With r2SCAN, we obtain for SnHgCu2Se2S2 in No. 5 a width of the energy window where the principal components of Re ε differ in sign of 0.00 eV, a metric chroma (C*) of 3, a L* of 59, a colour coordinate a* of -1, a color coordinate b* of 3 and an α_sol (flat surface) of 69 %.

With r2SCAN, we obtain for a (130)-oriented surface of Nb3C in No. 59 a γ_surf of 2.60 J/m2.

Calculations on ordered Hg0.5Cd0.5S in No. 115 with r2SCAN+rVV10 yield a magnetization M of 0.00 μB per atom.

Calculations on wurtzite-stannite SnZnCu2S4 with HSE06 yield a mean atomic volume of 20.2 Å3/atom. Experimentally, SnZnCu2S4 (I-4) has a volume of 20.02 Å³/atom (293 K, diffraction).

Calculations on V4RhCr3Ca8O24 in No. 2 with r2SCAN (remark: the magnetic order is undecided) yield a magnetization M of 0.07 μB per atom.

Calculations on AlZr2N MAX phase with r2SCAN yield a shear modulus of elasticity of 104 GPa and an E-modulus of 254 GPa.

Calculations on ordered Sn0.5Ge0.5Se in No. 198 with r2SCANh yield a low-frequency dielectric constant of 20.0.

Calculations on Sc4NiN4H in No. 71 with r2SCAN yield a magnetization M of 0.00 μB per atom.

With r2SCAN, we obtain for LiTa2Co2CuAl2 in R3m an enthalpy of formation of -0.27 eV/atom.

With phonons at Γ and the response to a field (r2SCAN+rVV10), we obtain for ScSiTe3 in No. 148 (temperature: 900, bands: hse06, carriers: electrons, doping: 19) an ε_static as supplied to AMSET of 12.8 and an effective energy of the polar optical phonons of 30 meV.

With r2SCAN+U, we obtain for W3Si2O13 in P31m a K0 of 77 GPa.

Calculations on In3AlSe4 in P3m1 with r2SCAN yield a mean atomic volume of 29.5 Å3/atom.

Calculations on ZnCa4Si7 in No. 156 with r2SCAN yield a magnetization M of 0.00 μB per atom.

With r2SCAN, we obtain for Sn2Pb3 in No. 63 a ρ_calc of 9.42 g/cc, an atomization energy per atom of 2.91 eV/atom and a DOS(EF) of 0.441 per eV per atom.

Calculations on Sc3Pd7Au2 in Cmmm (spin-orbit: if heavy) with the bands' velocities (r2SCAN, with PBEsol's spin-orbit correction) yield a Drude plasma frequency calculated with r2SCAN of 3.59 eV.

Calculations on WSeS in No. 164 with r2SCAN+rVV10 yield a mean atomic volume of 19.4 Å3/atom.

Calculations on CaMg2WN4 in Pmn21 with r2SCAN, for one domain at 0 K yield a magnitude of the longitudinal piezoelectric coefficient d33 along c of 15.0 pC/N.

With HSE06, we obtain for MgBiLaSiO6 in No. 4 (wavelength: 589) a HSE06 refractive index at 589 nm of 2.14 and a HSE06 birefringence at 589 nm of 0.033.

Calculations on CdAs2 in No. 41 (temperature: 300, bands: hse06, doping: 20) with Boltzmann transport at a constant relaxation time (r2SCAN's bands fitted to HSE06's, with spin-orbit coupling) yield a Seebeck coefficient at room temperature and an electron concentration of 10²⁰ cm⁻³ in the constant relaxation time approximation of -93 uV/K, an electron m*_cond at n = 10²⁰ cm⁻³ and 300 K of 0.32 m_0, a Fermi surface complexity factor at room temperature for an electron concentration of 10²⁰ cm⁻³ of 3.3, a (S²σ)_max for electron doping (CRTA, τ = 10 fs, T = 300 K) of 6.7 μW/(cm K²), a maximum n-type power factor along the best axis at room temperature (τ = 10 fs) of 11.1 μW/(cm K²) and a ratio of the maximum n-type power factor along the best axis to the worst-axis power factor at the same carrier concentration and 300 K of 3.4.

Calculations on Mg2PdAgGeSb in I212121 with r2SCAN+rVV10 yield a computed Eg of 0.00 eV.

With r2SCAN+U, we obtain for NbMnLaSrO6 in No. 7 a largest atom-resolved magnetic moment of 4.21 μB, a magnetization of 0.00 T and a magnetic energy difference ΔE = E_other − EFM (lowest-energy other order) of -7 meV per magnetic atom.

With Boltzmann equation in the hybrid HSE06, we obtain for Cs2I4O11 in No. 4 (temperature: 300) a direction-averaged lattice thermal conductivity κ_lat at room temperature from the HSE06 phonon BTE of 0.56 W m⁻¹ K⁻¹, a lattice thermal conductivity along the least conductive direction at room temperature (BTE, HSE06) of 0.45 W m⁻¹ K⁻¹, a HSE06 Boltzmann-transport lattice thermal conductivity anisotropy (highest/lowest direction) at room temperature of 1.65, a mean relative phonon linewidth at room temperature (BTE, HSE06) of 6.32 % and an off-diagonal share of the lattice thermal conductivity at room temperature in an HSE06 BTE calculation of 45.58 %.

Calculations on Mg2FeF6 in P42/mnm (temperature: 300) with Boltzmann equation in r2SCAN+U yield a mean phonon Γ/ω at room temperature (r2SCAN+U BTE) of 1.63 % and a κC/(κP + κC) at room temperature (r2SCAN+U phonon BTE) of 6.88 %.

Calculations on Hf3Co3SnSb2 in Imm2 with r2SCAN yield a ρ_calc of 10.75 g/cc, a ΔE vs. competing phases of 26 meV/atom, an atomization energy per atom of 5.19 eV/atom and a DOS(EF) of 0.84 per eV per atom.

With r2SCAN+D4, we obtain for C16H20B2N2 in P21/c a mean atomic volume of 8.9 Å3/atom.

With r2SCAN, we obtain for V4C3 in No. 65 a ρ_calc of 5.76 g/cc, a ΔE vs. competing phases of 62 meV/atom, an atomization energy per atom of 6.50 eV/atom and a DOS(EF) of 0.61 per eV per atom.

With r2SCAN, we obtain for the (21-31) surface of CdZn3B6O13 in R3m a γ_surf of 1.21 J/m2.

Calculations on Li2CaO4 in No. 12 with r2SCAN+rVV10 yield a K0 of 90 GPa.

Calculations on Sn3CuPt3Hf3CaSb in No. 160 (temperature: 300) with HSE06 yield a lattice thermal conductivity along the c axis at room temperature (BTE, HSE06) of 2.75 W m⁻¹ K⁻¹.

With r2SCAN, we obtain for Ni2Si in No. 189 a charge-current spin polarization Pj (majority spin positive) of 0.00 %, a smallest principal value of the plasma frequency tensor of 3.57 eV, a ħω_p (largest principal component) of 4.80 eV, a product of bulk resistivity and electron mean free path of 14.8 10⁻¹⁶ Ω m², a resistivity times electron mean free path along the axis where the product is smallest of 9.5 10⁻¹⁶ Ω m² and a resistivity–mean free path product along the least favorable axis of 20.4 10⁻¹⁶ Ω m².

With r2SCAN+rVV10, we obtain for Cd3Mg5Cu2I18 in No. 150 a ρ_calc of 5.03 g/cc, a ΔE vs. competing phases of 14 meV/atom and an atomization energy per atom of 2.59 eV/atom.

With r2SCAN, we obtain for Ni2Nb5B5 in No. 63 a K0 of 268 GPa.